DFT results

WC-type MoN by PET-OMAD-S (machine-learned potential) → cell volume per atom 9.9 A^3/atom; vs experiment: MoN (P63mc): volume 10.01 Å³/atom (diffraction)
KLiNb2O6 (space group R32), at 12 GPa by PBEsol → cell volume per atom 11.0 A^3/atom
Cu by PBEsol → cell volume per atom 11.4 A^3/atom; vs experiment: volume 11.83 Å³/atom (diffraction)
tetragonal Ta3Nb4N7 (space group I4/mmm), I4/mmm order with 38% unlike pairs by PBE → cell volume per atom 10.8 A^3/atom
simple cubic Ge (space group Pm-3m) by PBE → cell volume per atom 19.9 A^3/atom; vs experiment: Ge (Fd-3m): volume 22.64 Å³/atom (298 K, diffraction)
orthorhombic Sn2TeSe (space group Pmc2_1) by rev-vdW-DF2 → cell volume per atom 31.5 A^3/atom
cubic ZrN by MACE-MPA-0 (machine-learned potential) → cell volume per atom 12.2 A^3/atom; vs experiment: volume 11.99 Å³/atom (diffraction)
Ni3Cu3Sn2 (space group Pm) by PBE → cell volume per atom 13.7 A^3/atom
tetragonal Rb2PbSnBr6 (space group P4/m), at 4 GPa by LDA → cell volume per atom 31.4 A^3/atom
orthorhombic Ti2Nb2CN3 (space group Pmmm), +1% uniaxial strain along [010] by PBEsol → cell volume per atom 10.2 A^3/atom
tetragonal Hf2NbTiO8 (space group P-4m2) by PET-OMat-S (machine-learned potential) → cell volume per atom 10.9 A^3/atom
rock-salt RbBr, at 0.5 GPa by r2SCAN → cell volume per atom 40.2 A^3/atom; vs experiment: RbBr (Fm-3m) at ambient pressure: volume 40.65 Å³/atom (diffraction)